First-principles data

## cubic TiCoBi (F-43m)
DFT-PBEsol results
C44: 48.41 GPa
ν_VRH: 0.310
polycrystalline P-wave velocity: 4.675 km/s
transverse wave speed cT in a polycrystalline solid: 2.451 km/s
Debye temperature from elastic constants: 314.1 K

## tetragonal La2IrGaSb (P4/mmm)
MACE-MPA-0 (machine-learned potential) results
C44: 15.72 GPa
ν_VRH: 0.321
polycrystalline P-wave velocity: 3.696 km/s
transverse wave speed cT in a polycrystalline solid: 1.897 km/s
Debye temperature from elastic constants: 204.1 K

## tetragonal Ag2InGaSe4 (I-42m)
SevenNet-l3i5 (machine-learned potential) results
C44: 17.89 GPa
ν_VRH: 0.365
polycrystalline P-wave velocity: 3.453 km/s
transverse wave speed cT in a polycrystalline solid: 1.592 km/s
Debye temperature from elastic constants: 177.1 K

## rhombohedral KSnAs (R3m)
MACE-MPA-0 (machine-learned potential) results
C44: 13.35 GPa
ν_VRH: 0.245
polycrystalline P-wave velocity: 3.386 km/s
transverse wave speed cT in a polycrystalline solid: 1.969 km/s
Debye temperature from elastic constants: 205.9 K

## rhombohedral AlGeP (R3m)
SevenNet-0 (machine-learned potential) results
C44: 22.97 GPa
ν_VRH: 0.340
Vickers hardness (empirical model): 4.071 GPa
polycrystalline P-wave velocity: 5.750 km/s
transverse wave speed cT in a polycrystalline solid: 2.829 km/s
Debye temperature from elastic constants: 340.3 K

## tetragonal Pd5AgTe (P4/mmm)
DFT-PBEsol results
C44: 68.80 GPa
ν_VRH: 0.368
polycrystalline P-wave velocity: 4.464 km/s
transverse wave speed cT in a polycrystalline solid: 2.040 km/s
Debye temperature from elastic constants: 267.9 K

## tetragonal Ti2Ni2InSb (I-42d)
PET-OMat-S (machine-learned potential) results
C44: 59.89 GPa
ν_VRH: 0.276
polycrystalline P-wave velocity: 5.343 km/s
transverse wave speed cT in a polycrystalline solid: 2.971 km/s
Debye temperature from elastic constants: 379.4 K

## RbNaIn2Si2 (P4mm)
PET-OMat-S (machine-learned potential) results
C44: 7.09 GPa
ν_VRH: 0.305
polycrystalline P-wave velocity: 3.068 km/s
transverse wave speed cT in a polycrystalline solid: 1.625 km/s
Debye temperature from elastic constants: 174.7 K

## rhombohedral Mg3Zn4Se7 (R3)
PET-OMat-S (machine-learned potential) results
C44: 18.68 GPa
ν_VRH: 0.313
polycrystalline P-wave velocity: 4.347 km/s
transverse wave speed cT in a polycrystalline solid: 2.268 km/s
Debye temperature from elastic constants: 258.2 K

## Zr2Cu4ZnAl (P-3m1)
PET-OMat-S (machine-learned potential) results
C44: 54.65 GPa
ν_VRH: 0.301
polycrystalline P-wave velocity: 5.272 km/s
transverse wave speed cT in a polycrystalline solid: 2.812 km/s
Debye temperature from elastic constants: 375.5 K

## tetragonal Cd4SSe2Te (P-4m2)
Stillinger-Weber (force field) results
C44: 33.56 GPa
ν_VRH: 0.265
polycrystalline P-wave velocity: 3.986 km/s
transverse wave speed cT in a polycrystalline solid: 2.253 km/s
Debye temperature from elastic constants: 244.5 K

## KBaSb (P63/mmc)
DFT-PBEsol results
C44: 15.90 GPa
ν_VRH: 0.255
polycrystalline P-wave velocity: 3.101 km/s
transverse wave speed cT in a polycrystalline solid: 1.778 km/s
Debye temperature from elastic constants: 175.8 K

## ZrZn2Ga (I4/mmm)
PET-OMAD-S (machine-learned potential) results
C44: 15.98 GPa
ν_VRH: 0.373
polycrystalline P-wave velocity: 4.172 km/s
transverse wave speed cT in a polycrystalline solid: 1.877 km/s
Debye temperature from elastic constants: 247.5 K

## trigonal Ba2ZnAu (P3m1)
MACE-MPA-0 (machine-learned potential) results
C44: 5.19 GPa
ν_VRH: 0.301
polycrystalline P-wave velocity: 2.061 km/s
transverse wave speed cT in a polycrystalline solid: 1.100 km/s
Debye temperature from elastic constants: 105.3 K

## rhombohedral ordered Ga0.2Al0.8P (R3m)
PET-OMAD-S+D3(BJ) (machine-learned potential) results
C44: 37.58 GPa
ν_VRH: 0.287
Vickers hardness (empirical model): 6.509 GPa
polycrystalline P-wave velocity: 7.214 km/s
transverse wave speed cT in a polycrystalline solid: 3.940 km/s
Debye temperature from elastic constants: 482.9 K

## tetragonal ordered Cd0.2Hg0.8Te (I-4)
PET-OMAD-S (machine-learned potential) results
C44: 15.95 GPa
ν_VRH: 0.382
polycrystalline P-wave velocity: 2.616 km/s
transverse wave speed cT in a polycrystalline solid: 1.142 km/s
Debye temperature from elastic constants: 117.9 K

## cubic FePdNi4 (F-43m)
DFT-r2SCAN results
C44: 97.51 GPa
maximum site-projected spin moment: 3.407 μ_B
ν_VRH: 0.304
polycrystalline P-wave velocity: 5.799 km/s
transverse wave speed cT in a polycrystalline solid: 3.078 km/s
Debye temperature from elastic constants: 450.3 K

## LaZn (Pm-3m)
DFT-PBEsol results
C44: 39.22 GPa
ν_VRH: 0.284
polycrystalline P-wave velocity: 3.632 km/s
transverse wave speed cT in a polycrystalline solid: 1.994 km/s
Debye temperature from elastic constants: 226.0 K

## tetragonal GaBP2 (P-4m2)
PET-OMat-S (machine-learned potential) results
C44: 92.01 GPa
ν_VRH: 0.221
Vickers hardness (empirical model): 11.41 GPa
polycrystalline P-wave velocity: 7.535 km/s
transverse wave speed cT in a polycrystalline solid: 4.509 km/s
Debye temperature from elastic constants: 590.6 K

## CuAl5 (I4/mcm)
PET-MAD-S 1.6 (machine-learned potential) results
C44: 37.06 GPa
ν_VRH: 0.317
polycrystalline P-wave velocity: 6.464 km/s
transverse wave speed cT in a polycrystalline solid: 3.349 km/s
Debye temperature from elastic constants: 443.4 K

## CuHg2GaSe4 (I-42m)
DFT-PBEsol results
C44: 28.60 GPa
ν_VRH: 0.348
polycrystalline P-wave velocity: 3.501 km/s
transverse wave speed cT in a polycrystalline solid: 1.691 km/s
Debye temperature from elastic constants: 193.7 K

## KNaZn2Sb2 (P-3m1)
PET-OMat-S (machine-learned potential) results
C44: 10.15 GPa
ν_VRH: 0.204
polycrystalline P-wave velocity: 3.472 km/s
transverse wave speed cT in a polycrystalline solid: 2.117 km/s
Debye temperature from elastic constants: 225.2 K

## hexagonal Re3SnGe2 (P6/mmm)
DFT-PBEsol results
C44: 60.96 GPa
ν_VRH: 0.348
polycrystalline P-wave velocity: 4.754 km/s
transverse wave speed cT in a polycrystalline solid: 2.295 km/s
Debye temperature from elastic constants: 293.5 K

## trigonal Te (P3121), under an applied pressure of 1.5 GPa
DFT-PBEsol results
C44: 55.44 GPa
ν_VRH: 0.253
polycrystalline P-wave velocity: 3.512 km/s
transverse wave speed cT in a polycrystalline solid: 2.021 km/s
Debye temperature from elastic constants: 213.1 K
experiment: Te (P3121) at ambient pressure: longitudinal speed of sound 2610 m/s, Debye temperature 153 K (low temperature limit); Te (P3221) at ambient pressure: transverse speed of sound 1.41 km/s (polycrystal, 98% dense, ultrasonic pulse-echo); Te (hexagonal, P3121) at ambient pressure: Poisson's ratio 0.33; Te (trigonal, P3121) at ambient pressure: C44 30.94 GPa (single crystal, 298 K)

## tetragonal Zr2NbAu (P4/mmm)
PET-MAD-S 1.6 (machine-learned potential) results
C44: 58.05 GPa
ν_VRH: 0.342
polycrystalline P-wave velocity: 4.093 km/s
transverse wave speed cT in a polycrystalline solid: 2.006 km/s
Debye temperature from elastic constants: 246.6 K

## trigonal Cd3SSeTe (P3m1)
PET-OMat-S (machine-learned potential) results
C44: 11.35 GPa
ν_VRH: 0.352
polycrystalline P-wave velocity: 3.420 km/s
transverse wave speed cT in a polycrystalline solid: 1.633 km/s
Debye temperature from elastic constants: 174.7 K

## tetragonal Ti4WC4 (I4/m)
GFN1-xTB (tight binding) results
C44: 106.7 GPa
ν_VRH: 0.286
polycrystalline P-wave velocity: 7.518 km/s
transverse wave speed cT in a polycrystalline solid: 4.117 km/s
Debye temperature from elastic constants: 626.1 K

## Zr4AuCu (I422)
MACE-MPA-0 (machine-learned potential) results
C44: 28.65 GPa
ν_VRH: 0.420
polycrystalline P-wave velocity: 3.983 km/s
transverse wave speed cT in a polycrystalline solid: 1.481 km/s
Debye temperature from elastic constants: 182.9 K

## rhombohedral Ti3Te2Se (R32)
optB88-vdW results
C44: 88.20 GPa
ν_VRH: 0.232
polycrystalline P-wave velocity: 5.261 km/s
transverse wave speed cT in a polycrystalline solid: 3.107 km/s
Debye temperature from elastic constants: 374.7 K

## rhombohedral MgLaAgAu (R3m)
PET-MAD-S 1.6 (machine-learned potential) results
C44: 24.82 GPa
ν_VRH: 0.346
polycrystalline P-wave velocity: 3.453 km/s
transverse wave speed cT in a polycrystalline solid: 1.673 km/s
Debye temperature from elastic constants: 195.5 K

## trigonal Ti3Ta3C4Si2 (P3m1)
PET-OMAD-S (machine-learned potential) results
C44: 170.9 GPa
ν_VRH: 0.253
polycrystalline P-wave velocity: 6.395 km/s
transverse wave speed cT in a polycrystalline solid: 3.679 km/s
Debye temperature from elastic constants: 528.0 K

## rhombohedral In5Ga2P7 (R3m)
PET-OMAD-S (machine-learned potential) results
C44: 29.33 GPa
ν_VRH: 0.291
Vickers hardness (empirical model): 5.012 GPa
polycrystalline P-wave velocity: 4.934 km/s
transverse wave speed cT in a polycrystalline solid: 2.681 km/s
Debye temperature from elastic constants: 309.1 K